Ni9GaAl2 (#123), +3% uniaxial strain along [100]; LDA; largest spin moment on one atom: 0.115 μB; energy relative to the unstrained cell: 3.950 meV/atom; uniaxial stress, positive in tension: 4.185 GPa
Sn3SiO8 (#3), +2% uniaxial strain along [100]; PBEsol; calculated band gap: 1.5 eV
Ru4Ir (#139); PBE; resistivity times mean free path, ρλ (along c): 5.414 10⁻¹⁶ Ω m²
PdO2 (I41/amd); r2SCAN; density of states within about 0.2 eV of the Fermi level: 0.427 states/eV per atom
HfTa (#65); PBEsol; density of states at the Fermi level: 1.655 states/eV per atom; mean Fermi velocity: 4.201 10⁵ m/s; shear modulus (Hill average): 37.50 GPa; Young's modulus (Hill average): 103.9 GPa; Poisson's ratio (Hill average): 0.385; longitudinal speed of sound in a polycrystal: 3.595 km/s
vanadium pentoxide (#12); PET-OMAD-S+D3(BJ) (machine-learned potential); energy relative to the Pmmn structure: 132.5 meV/atom
Na2Fe3PdO6 (#166); r2SCAN; net moment: 0.3 μB per atom
BaPbTi2O6 (#123); PBEsol (remark: doubtful); mean electron mass: 0.62 electron masses
LiAgTa2O6 (#146), -3% biaxial strain in the (0001) plane; PBE; energy relative to the unstrained cell: 15.73 meV/atom; mean in-plane stress, positive in tension: -7.031 GPa
KYTi2O6 (#123), at 1.5 GPa; PBE (remark: doubtful); hole mass (harmonic mean over directions): 1.181 m_e
Al6P3As2Sb (#156); PBE; density: 3.149 g/cm³; mean distance to the nearest neighbour: 2.434 Å; lattice constant a: 4.017 Å; lattice constant c: 19.86 Å; mean distance from the Al site to its 4 nearest neighbours: 2.470 Å
KHgCl3 (#221), at 2 GPa; TPSS; density of states within about 0.2 eV of the Fermi level: 0.063 states/eV per atom
DyMn2Si2 (#139); PET-OMat-S (machine-learned potential); volume: 16 Å³ per atom
D019 Fe3Sn (#194), -0.5% biaxial strain in the (0001) plane; PBE; strain normal to the (0001) plane: 0.358 %
zirconium germanate (#115), at 3 GPa; rigid-ion Morse (force field); volume: 11 Å³ per atom [experimental value: ZrGeO4 (I41/a) at ambient pressure: volume = 10.41 Å³/atom (diffraction)]
Sc3InN4 (#166); PBEsol; mean electron mass: 0.41 electron masses